PBEsol gives CsNaSe in P4/nmm, tetragonal a volumetric mass density of 3.541 g cm⁻³, a nearest-neighbor distance averaged over all atoms of 2.980 Å, an a-axis length of 5.088 Å, a length of lattice vector c of 8.509 Å and an average distance from the Cs site to its 4 nearest neighbors of 3.438 Å. As measured, it has a = 4.99, c = 8.087 Å (diffraction).

PBEsol gives Heusler InAu2Tm a volumetric mass density of 13.83 g cm⁻³, a nearest-neighbor distance averaged over all atoms of 2.978 Å, an a-axis length of 6.878 Å and an average distance from the Au site to its 8 nearest neighbors of 2.978 Å. In experiments on it, a = 6.856 Å (Heusler type, 298 K, cubic cell doubled relative to CsCl cell).

PBE gives aluminum antimonate in P3_221, trigonal a volumetric mass density of 3.597 g cm⁻³, a nearest-neighbor distance averaged over all atoms of 1.792 Å, an a-axis length of 5.324 Å, a length of lattice vector c of 12.00 Å and an average distance from the Sb site to its 4 nearest neighbors of 1.890 Å.

PBEsol gives ilmenite-type magnesium metastannate in R-3, rhombohedral a volumetric mass density of 5.592 g cm⁻³, a nearest-neighbor distance averaged over all atoms of 2.045 Å, an a-axis length of 5.279 Å, a length of lattice vector c of 14.10 Å and an average distance from the Mg site to its 6 nearest neighbors of 2.124 Å. Experiment gives it a = 5.234 Å (rhombohedral).

PBEsol predicts that VAgK2S4 in Fddd, orthorhombic has a volumetric mass density of 3.030 g cm⁻³, a nearest-neighbor distance averaged over all atoms of 2.473 Å, an a-axis length of 5.684 Å, a b-axis length of 12.81 Å, a length of lattice vector c of 22.00 Å and an average distance from the S site to its 2 nearest neighbors of 2.322 Å. Experimentally, it has a = 5.807, b = 12.939, c = 22.296 Å (diffraction, on the paper's own axes).

PBEsol gives InN in F-43m (-1% biaxial strain in the (001) plane) a volumetric mass density of 6.977 g cm⁻³, a nearest-neighbor distance averaged over all atoms of 2.152 Å, a smallest first-neighbour distance of indium of 2.152 Å, a longest In bond length in the first coordination shell of 2.152 Å and an out-of-plane strain ε_⊥ for the (001) orientation of 1.336 %. In the lab, unstrained InN (cubic, F-43m) shows a density of 6.97 g/cm³ (X-ray).

PBEsol predicts that Zn2NiAu in Fm-3m, cubic has a volumetric mass density of 11.89 g cm⁻³, a nearest-neighbor distance averaged over all atoms of 2.597 Å, an a-axis length of 5.998 Å and an average distance from the Au site to its 8 nearest neighbors of 2.597 Å.

PBEsol predicts that Zr3N4 in Fd-3m has a volumetric mass density of 5.840 g cm⁻³, a nearest-neighbor distance averaged over all atoms of 2.123 Å, an a-axis length of 9.085 Å and a mean radius of the first coordination shell around the zirconium site of 2.174 Å. Experiment gives Zr3N4 (phase not stated) a density of 5.9 g/cm³.

PBEsol gives TaHf2C3 in P-3m1, trigonal a volumetric mass density of 13.53 g cm⁻³, a nearest-neighbor distance averaged over all atoms of 2.260 Å, an a-axis length of 3.213 Å, a length of lattice vector c of 7.882 Å and an average distance from the Ta site to its 6 nearest neighbors of 2.239 Å.

PBEsol predicts that TaV2NbSi4 in Pmmm has a volumetric mass density of 7.193 g cm⁻³, a nearest-neighbor distance averaged over all atoms of 2.535 Å, an a-axis length of 3.381 Å, a b-axis length of 4.408 Å, a length of lattice vector c of 7.560 Å and an average distance from the V site to its 12 nearest neighbors of 2.739 Å.

PBEsol predicts that NiPt2Re in P4/mmm, tetragonal has a volumetric mass density of 19.15 g cm⁻³, a nearest-neighbor distance averaged over all atoms of 2.683 Å, an a-axis length of 3.794 Å, a length of lattice vector c of 3.826 Å and an average distance from the Re site to its 12 nearest neighbors of 2.690 Å.

PBE predicts that HfBa2O4 in I4/mmm, tetragonal has a volumetric mass density of 7.245 g cm⁻³, a nearest-neighbor distance averaged over all atoms of 2.258 Å, an a-axis length of 4.189 Å, a length of lattice vector c of 13.51 Å and a mean radius of the first coordination shell around the oxygen site of 2.101 Å.

r2SCAN predicts that AlGaPSb in P222_1, orthorhombic has a volumetric mass density of 4.228 g cm⁻³ and a nearest-neighbor distance averaged over all atoms of 2.470 Å.

PBE predicts that cesium hexabromostannate in Fm-3m, cubic has a volumetric mass density of 4.035 g cm⁻³, a nearest-neighbor distance averaged over all atoms of 2.950 Å, an a-axis length of 11.25 Å and a mean radius of the first coordination shell around the bromine site of 2.655 Å. As measured, it has a = 10.8 Å.

PBE gives WTaC2 in P4/mmm, tetragonal a volumetric mass density of 14.86 g cm⁻³ and a nearest-neighbor distance averaged over all atoms of 2.210 Å.

PBE predicts that B20 CoSi in P213 (-1% uniaxial strain along [001]) has a volumetric mass density of 6.680 g cm⁻³, a nearest-neighbor distance averaged over all atoms of 2.313 Å, a smallest first-neighbour distance of cobalt of 2.313 Å, a longest Co bond length in the first coordination shell of 2.727 Å and an average lateral strain of 0.290 %. Experimentally, unstrained CoSi (B20, P213) has a density of 6.5 g/cm³.

PBEsol gives AlGaIn2S6 in R3, rhombohedral (R3 site ordering, fraction of unlike pairs = 50%) a volumetric mass density of 4.375 g cm⁻³, a nearest-neighbor distance averaged over all atoms of 2.447 Å, an a-axis length of 6.324 Å and a length of lattice vector c of 34.11 Å.

PBEsol gives Na6NP in P-6m2, hexagonal a volumetric mass density of 1.909 g cm⁻³, a nearest-neighbor distance averaged over all atoms of 2.640 Å, an a-axis length of 4.718 Å, a length of lattice vector c of 8.252 Å and an average distance from the P site to its 5 nearest neighbors of 2.748 Å.

PBE gives InGaAsSb in I-4m2 a volumetric mass density of 5.314 g cm⁻³, a nearest-neighbor distance averaged over all atoms of 2.619 Å, an a-axis length of 8.750 Å and a length of lattice vector c of 12.45 Å.

PBEsol gives AlGa2Sb3 in Cm, monoclinic a volumetric mass density of 5.101 g cm⁻³, a nearest-neighbor distance averaged over all atoms of 2.651 Å, an a-axis length of 18.88 Å, a b-axis length of 4.341 Å, a length of lattice vector c of 8.679 Å and an interaxial angle β in the conventional cell of 103.3 degrees.

PBEsol gives InGa2Sb2As in P3m1 a volumetric mass density of 5.567 g cm⁻³, a nearest-neighbor distance averaged over all atoms of 2.587 Å, an a-axis length of 4.309 Å, a length of lattice vector c of 10.62 Å and an average distance from the Sb site to its 4 nearest neighbors of 2.697 Å.

PBEsol gives WTiCS in P-6m2, hexagonal a volumetric mass density of 9.283 g cm⁻³, a nearest-neighbor distance averaged over all atoms of 2.226 Å, an a-axis length of 3.168 Å, a length of lattice vector c of 11.36 Å and an average distance from the C site to its 6 nearest neighbors of 2.124 Å.

PBEsol predicts that HfZrTi2Se8 in Pmm2 has a volumetric mass density of 5.890 g cm⁻³, a nearest-neighbor distance averaged over all atoms of 2.540 Å, an a-axis length of 5.172 Å, a b-axis length of 5.174 Å, a length of lattice vector c of 10.51 Å and an average distance from the Se site to its 3 nearest neighbors of 2.583 Å.

PBEsol gives Ir6HfBaSi4 in P6/mmm, hexagonal a volumetric mass density of 13.43 g cm⁻³, a nearest-neighbor distance averaged over all atoms of 2.540 Å, an a-axis length of 5.537 Å, a length of lattice vector c of 7.366 Å and an average distance from the Hf site to its 20 nearest neighbors of 3.301 Å.